{"formula": "Sr2XeO6", "sg": "P2_1/c", "xc": "PBE", "average volume per atom [Å³ per atom]": 16}
{"formula": "La2HgO4 (lanthanum mercury oxide)", "sg": "C2/m", "xc": "r2SCAN", "average volume per atom [Å³ per atom]": 18}
{"formula": "TiNiGe (titanium nickel germanide)", "sg": "P6_3mc", "xc": "r2SCAN", "average volume per atom [Å³ per atom]": 14}
{"formula": "Ge4SbAsTe4", "sg": "R-3m", "xc": "r2SCAN+rVV10", "average volume per atom [Å³ per atom]": 26}
{"formula": "Fe3PdC (iron palladium carbide)", "sg": "Pm-3m", "xc": "r2SCAN", "average volume per atom [Å³ per atom]": 12}
{"formula": "Hf7Ti3O20 (hafnium titanium oxide)", "sg": "P2/c", "xc": "HSE06", "average volume per atom [Å³ per atom]": 12}
{"formula": "Cs2Au3TlAs2 (cesium gold thallium arsenide)", "sg": "R-3m", "xc": "r2SCAN+rVV10", "average volume per atom [Å³ per atom]": 31}
{"formula": "KAgFeSe2 (potassium silver iron selenide)", "sg": "I-4m2", "xc": "r2SCAN", "average volume per atom [Å³ per atom]": 25}
{"formula": "La8CoO (lanthanum cobalt oxide)", "sg": "P-3m1", "xc": "r2SCAN", "average volume per atom [Å³ per atom]": 32}
{"formula": "full-Heusler Mn2TiSi", "xc": "PBE", "average volume per atom [Å³ per atom]": 12}
{"formula": "NaMn2PN4", "sg": "I-42m", "xc": "r2SCAN", "average volume per atom [Å³ per atom]": 11}
{"formula": "alpha-cadmium(II) chromate", "xc": "PBE", "average volume per atom [Å³ per atom]": 15, "measured": "volume = 14.29 Å³/atom (diffraction)"}
{"formula": "carborundum", "sg": "R-3m", "xc": "PBE", "average volume per atom [Å³ per atom]": 11, "measured": "SiC (51-layer polytype, R3m): volume = 10.34 Å³/atom (diffraction)"}
{"formula": "V5Sn3Sb (vanadium tin antimonide)", "sg": "P6_3/mcm", "xc": "PBEsol", "average volume per atom [Å³ per atom]": 17}
{"formula": "Cs-Pt-Pb compound CsPt3Pb", "sg": "Cmcm", "xc": "r2SCAN", "average volume per atom [Å³ per atom]": 28}
{"formula": "Na3As", "sg": "P63cm", "xc": "r2SCAN", "average volume per atom [Å³ per atom]": 25, "measured": "Na3As (P63/mmc): volume = 25.17 Å³/atom (diffraction)"}
{"formula": "Mn2TaO6 (manganese tantalum oxide)", "sg": "P4_2nm", "xc": "r2SCAN+U", "average volume per atom [Å³ per atom]": 11}
{"formula": "In2TiBr6 (indium titanium bromide)", "sg": "I4/m", "xc": "r2SCAN+rVV10", "average volume per atom [Å³ per atom]": 29}
{"formula": "Cr3MnSi2B4", "sg": "Pmm2", "xc": "PBE", "average volume per atom [Å³ per atom]": 9}
{"formula": "KInBr2 (potassium indium bromide)", "sg": "Cmcm", "xc": "r2SCAN+rVV10", "average volume per atom [Å³ per atom]": 33}
{"formula": "BiRuTcO6 (bismuth ruthenium technetium oxide)", "sg": "P-31c", "xc": "r2SCAN", "average volume per atom [Å³ per atom]": 13}
{"formula": "PrOs3B2", "sg": "P6/mmm", "xc": "PBE", "average volume per atom [Å³ per atom]": 14}
{"formula": "BaZnSi (barium zinc silicide)", "sg": "P6_3/mmc", "xc": "PBE", "average volume per atom [Å³ per atom]": 27, "measured": "volume = 26.90 Å³/atom (diffraction)"}
{"formula": "Hf3Nb2N6", "sg": "P4/mmm", "xc": "r2SCAN", "average volume per atom [Å³ per atom]": 12}
{"formula": "SrCa2Bi2", "sg": "Cmc21", "xc": "r2SCANh", "average volume per atom [Å³ per atom]": 36}
{"formula": "Hf3Fe4Ge4", "sg": "Immm", "xc": "LDA", "average volume per atom [Å³ per atom]": 14}
{"formula": "Be2CrF6 (beryllium chromium fluoride)", "sg": "C2/m", "xc": "r2SCAN+U", "average volume per atom [Å³ per atom]": 14}
{"formula": "NaVWCl6 (sodium vanadium tungsten chloride)", "sg": "P-31c", "xc": "r2SCAN+U+rVV10", "average volume per atom [Å³ per atom]": 24}
{"formula": "Ruddlesden–Popper Sr3V2O7", "sg": "I4/mmm", "xc": "r2SCAN+U+rVV10", "average volume per atom [Å³ per atom]": 12}
{"formula": "Rb2NaAs7 (rubidium sodium arsenide)", "sg": "P1", "xc": "r2SCAN", "average volume per atom [Å³ per atom]": 34}
{"formula": "PdRhO4", "sg": "P2/m", "xc": "PBEsol", "average volume per atom [Å³ per atom]": 10}
{"formula": "TlMn4AsS3", "sg": "Amm2", "xc": "r2SCAN", "average volume per atom [Å³ per atom]": 25}